Computed values

beta-LiAl (Fd-3m), -2% uniaxial strain along [110]
functional: DFT-PBEsol
volume: 16 Å³ per atom

diamond-cubic Ge (Fd-3m), pressurized to 4.5 GPa
functional: DFT-PBEsol
bulk modulus: 89 GPa
observed: Ge (4-coordinated, Fd-3m) at ambient pressure: bulk modulus 75 GPa

δ′-NbN (P63/mmc)
functional: vdW-DF
volume: 11 Å³ per atom
observed: volume 10.55 Å³/atom (diffraction)

LaZn (Pm-3m), (110) in-plane biaxial strain of -0.5%
functional: LDA (VWN)
density of states within about 0.2 eV of the Fermi level: 1.004 states/eV per atom
mean Fermi velocity: 4.461 10⁵ m/s

YGaN₂ (P-4m2)
functional: DFT-PBEsol
elastic constant C13: 119.7 GPa
elastic constant C33: 171.6 GPa
elastic constant C44: 27.00 GPa
Poisson's ratio (Hill average): 0.390
longitudinal speed of sound in a polycrystal: 5.817 km/s
transverse speed of sound in a polycrystal: 2.473 km/s

cubic BAs, (001) in-plane biaxial strain of +1.5%
functional: DFT-PBE
electron effective mass: 0.31 electron masses

wurtzite AlN (P63mc), +3% uniaxial strain along [11-20]
functional: GW (G₀W₀@PBE)
theoretical band gap: 5.5 eV
observed: unstrained AlN (wurtzite, P63mc): band gap 6.1 eV (0 K)

Pb2MgWO6 (Fm-3m), on the lattice of Ba2MgWO6
functional: TASK
theoretical smallest direct gap: 3.404 eV

B1 NaBr, (111) in-plane biaxial strain of +1%
functional: DFT-PBEsol
lowest optical phonon at the zone centre (negative if imaginary): 133.1 cm⁻¹

TaIrRh₂ (P4/mmm)
functional: DFT-PBEsol
elastic constant C13: 216.4 GPa
elastic constant C33: 502.6 GPa
elastic constant C44: 228.4 GPa
Poisson's ratio (Hill average): 0.252
longitudinal speed of sound in a polycrystal: 5.814 km/s
transverse speed of sound in a polycrystal: 3.349 km/s

sphalerite ZnSe, uniaxial [001] strain of +2%, laterally clamped
functional: rSCAN
electron effective mass: 0.12 electron masses
observed: unstrained ZnSe (zincblende, F-43m): electron mass 0.14 m_e

V₂AlC MAX phase (P6₃/mmc)
functional: DFT-PBEsol
phonon-limited resistivity at 300 K: 17 μΩ cm
observed: resistivity 80 μΩ cm (polycrystal, 295 K, four-probe)